## TlSe-type TlInTe<sub>2</sub>, (100) surface, thickness t = 12.6 Å
HSE06@PBE results
calculated electronic band gap: 1.30 eV
measured: bulk TlInTe2 (I4/mcm): band gap = 0.86 eV (indirect)

## HfSe<sub>2</sub>, atomically thin sheet
hybrid DFT (HSE06) results
calculated electronic band gap: 1.33 eV

## RuVO<sub>4</sub> (Cmmm, no. 65)
DFT-LDA results
calculated electronic band gap: 0.00 eV

## zinc-blende GaAs (F-43m), (110) surface, 10.0 Å film
revTPSS results
calculated electronic band gap: 0.71 eV
measured: bulk GaAs (F-43m): band gap = 1.42 eV (300 K, bulk)

## TiS<sub>3</sub> (P2<sub>1</sub>/m, no. 11)
GLLB-SC results
calculated electronic band gap: 0.77 eV
measured: optical gap = 1.0 eV (rounded literature value)

## ordered Ge<sub>0.5</sub>Si<sub>0.5</sub>O<sub>2</sub> (Pc, no. 7), (010) surface, thickness t = 10.2 Å
PBE+D3 results
calculated electronic band gap: 3.31 eV

## YSc (P-6m2, no. 187), (11-20) surface, thickness t = 6.9 Å
DFT (PBE) results
calculated electronic band gap: 0.00 eV

## Janus SnSSe
HSE06@PBE results
calculated electronic band gap: 1.40 eV
measured: SnSSe (alloy, P-3m1): band gap = 1.59 eV (nanostructure, diffuse reflectance)

## orthorhombic GeS, atomically thin sheet, 3-layer
HSE06@PBE results
calculated electronic band gap: 1.94 eV
measured: GeS (Pnma): band gap = 1.6 eV (nanostructure, 60 layers, absorption edge)

## SrSi<sub>2</sub> (P4<sub>1</sub>32, no. 213), (001) surface, thickness t = 6.6 Å
hybrid DFT (HSE06) results
calculated electronic band gap: 0.00 eV
measured: bulk SrSi2 (P4332): band gap = 0.04 eV (polycrystal, electrical transport)

## ordered Sn<sub>0.25</sub>Si<sub>0.75</sub> (R3m, no. 160), (11-20) surface, 12.2-Å-thick slab passivated with hydrogen
DFT (PBE) results
calculated electronic band gap: 0.91 eV

## ordered Mg<sub>0.5</sub>Zn<sub>0.5</sub>O (P-4m2, no. 115)
HSE06@PBE results
calculated electronic band gap: 3.74 eV
measured: Mg0.5Zn0.5O (alloy): band gap = 4.5 eV (film)